Calculated properties

indium monosulfide (InS) (space group P63/mmc), 2D form, layer count 4; HSE06@PBE; theoretical band gap: 1.75 eV [experiment: bulk InS (Pnnm): band gap 1.9 eV (single crystal, 300 K, optical measurements)]
Ga4AlAs5 (space group Cm), (010) surface, 6.1 Å film; PBE0@PBE; theoretical band gap: 1.65 eV [experiment: Al0.2Ga0.8As (alloy, F-43m): band gap 1.7 eV (film, host layers of quantum well solar cell)]
zirconium tetrachloride (ZrCl4) (space group P2/c); HSE06; theoretical band gap: 4.85 eV
GaN4ScY2 (space group C2/m); r2SCAN; theoretical band gap: 1.03 eV